tetragonal ZrTaAg (No. 129) was studied in WC, where its computed bandgap energy equals 0.00 eV.
W3MoSi2C6 (P3m1) was studied in LDA, where its formation energy equals 0.37 eV atom⁻¹.
Within r2SCAN, rhombohedral Au4CaSb2 (No. 166) is found to have an atomic volume of 22.7 Å3/atom.
cubic BaSrZnAg (No. 216) was studied in PET-OMat-S (machine-learned potential), where its incompressibility equals 24 GPa.
GaAl2P3 (Imm2) was studied in PBEsol, where its computed bandgap energy equals 1.46 eV.
monoclinic Rb2KInBr4 (No. 10) (under uniaxial strain of -1% in the [001] direction) was studied in r2SCAN, where its lowest zone-center optical phonon frequency (negative if imaginary) equals 24.99 cm⁻¹, its average high-frequency dielectric constant equals 2.940 and its directionally averaged long-wavelength refractive index equals 1.714.
Within r2SCAN+rVV10, monoclinic CaIn2Cl4 (No. 12) (remark: doubtful) is found to have a direction-averaged hole mass m_h (harmonic mean) of 1.806 mₑ.
CaAuH3 (R3m) was studied in PBEsol, where its formation energy equals -0.33 eV atom⁻¹.
monoclinic ZrSn2S4Se2 (No. 8) (biaxially strained by +1.5% in the (010) plane, cell otherwise fixed) was studied in HSE06+D3(BJ), where its computed bandgap energy equals 1.01 eV.
Within LDA, rhombohedral lanthanum orthoferrite (-3% strain along [0001], no Poisson relaxation) is found to have an electronic density of states near the Fermi level (within about 0.2 eV) of 0.508 states/eV per atom, a spin polarization P close to the Fermi level of -45.85 % and a maximum local spin moment of 3.352 Bohr magnetons. In the lab, LaFeO3 (Pnma) shows an ordered moment of 4.4 μB (for Fe, at 110 K, by neutron diffraction, on a polycrystal).
Within LDA+U, Cu2FeBr4 (I-42m) is found to have a maximum local spin moment of 3.679 Bohr magnetons.
Within mTASK, orthorhombic silicon disulfide is found to have a computed bandgap energy of 4.56 eV.
monoclinic K2AlInO4 (No. 10) was studied in PBEsol, where its Hill shear modulus equals 61.37 GPa, its polycrystalline Young's modulus (Hill) equals 155.4 GPa, its Hill-averaged Poisson ratio equals 0.266, its aggregate compressional wave velocity V_P equals 6.472 km/s and its shear sound speed (polycrystalline) equals 3.654 km/s.
Within HSE03, cubic Zr3ZnC (No. 221) is found to have a lowest zone-center optical phonon frequency (negative if imaginary) of 123.4 cm⁻¹.
Within PET-MAD-S 1.6 (machine-learned potential), tetragonal Li2RaSiSe4 (No. 121) is found to have an elastic constant C44 of 16.64 GPa, a Hill-averaged Poisson ratio of 0.325, an aggregate compressional wave velocity V_P of 3.730 km/s, a shear sound speed (polycrystalline) of 1.900 km/s and a Debye temperature (elastic) of 212.0 K.
Within HSE03, cubic HfPdCuIn (No. 216) (biaxially strained by +4.5% in the (110) plane, cell otherwise fixed) is found to have an electronic density of states near the Fermi level (within about 0.2 eV) of 0.350 states/eV per atom, a mean carrier speed at the Fermi energy of 5.742 10⁵ m/s, a strain-induced change in total energy of 59.90 meV atom⁻¹ and an average of the two in-plane principal stresses (tension taken as positive) of 11.12 GPa.
Within PBEsol, AgLaTe2 (R-3m) is found to have a Debye temperature (elastic) of 146.5 K.
Within r2SCAN, tetragonal Ca4BiS2I (No. 139) is found to have a mass per unit volume of 4.034 g/cc, a mean nearest-neighbour distance of 3.031 Å, an a of 6.113 Å, a c-axis lattice parameter of 12.34 Å and an average distance from S to its 6 nearest neighbors of 3.067 Å.
Within PET-OMAD-S (machine-learned potential), Zn3WN4 (I-42m) is found to have a Hill shear modulus of 61.64 GPa, a polycrystalline Young's modulus (Hill) of 163.4 GPa, an elastic constant C11 of 215.0 GPa, an elastic constant C12 of 125.3 GPa, an elastic constant C13 of 128.6 GPa and an elastic constant C33 of 209.7 GPa.
Within PBEsol0, Cd2SnGeAs4 (I-4) is found to have a ΔH_mix relative to CdSnAs2 (I-42d) and CdGeAs2 (I-42d) of 3.278 meV atom⁻¹.
tetragonal TaFeNi2 (No. 139) was studied in HSE06, where its total magnetic moment per atom equals 0.69 Bohr magnetons per atom.
tetragonal Ta2Pb (No. 139) (biaxially strained by -3.6% in the (110) plane, cell otherwise fixed) was studied in LDA (remark: without LO-TO splitting), where its highest optical phonon frequency at Γ equals 192 cm⁻¹.
SrAl4 (I4/mmm) was studied in r2SCAN, where its mass per unit volume equals 2.965 g/cc, its mean nearest-neighbour distance equals 2.669 Å, its a equals 6.744 Å, its c-axis lattice parameter equals 4.816 Å and its average Al-site bond length (10 nearest neighbors) equals 3.049 Å. As measured, it has a density of 2.948 g/cm³ (X-ray density) and a = 4.46 Å (BaAl4 type (D1_3), X-ray diffraction).
Ti2In2N (R-3m) was studied in r2SCAN+D3(BJ)-ATM, where its formation energy equals -0.97 eV atom⁻¹.
Within PBEsol, LuScN2 (Cmmm) is found to have a formation energy of -1.98 eV atom⁻¹.
monoclinic Ag3InGa2O6 (No. 12) was studied in r2SCAN+D4, where its computed bandgap energy equals 0.96 eV.
Within MACE-MPA-0+D3(BJ) (machine-learned potential), monoclinic Bi2Sb2SSeTe4 (No. 8) (under uniaxial strain of +2% in the [001] direction) (remark: without LO-TO splitting) is found to have a highest optical phonon frequency at Γ of 209 cm⁻¹.
Within r2SCAN, monoclinic Mg3SSeTe (No. 8) is found to have an atomic volume of 27.2 Å3/atom.
rhombohedral strontium carbonate (SrCO3) (No. 160) (under uniaxial strain of +2% in the [1-100] direction) was studied in BEEF-vdW, where its atomic volume equals 13.8 Å3/atom. Experiment gives unstrained SrCO3 (Pnma) a volume of 12.84 Å³/atom (diffraction).
Within LDA, rhombohedral LaCuGe2 (No. 166) is found to have a formation energy of -0.48 eV atom⁻¹.
Within r2SCAN, monoclinic CaAlSiO4F (No. 15) is found to have an a of 6.445 Å, a lattice parameter b of 8.503 Å, a c-axis lattice parameter of 6.923 Å, a mass per unit volume of 3.436 g/cc, a mean nearest-neighbour distance of 1.764 Å and a cell angle beta (conventional cell) of 114.8 degrees. When it is measured, a = 6.435 Å (single crystal, single-crystal synchrotron XRD, on the paper's own axes).
Cd2Mg3ZnTe6 (P1) was studied in PBEsol+D3, where its average electron effective mass equals 0.13 mₑ.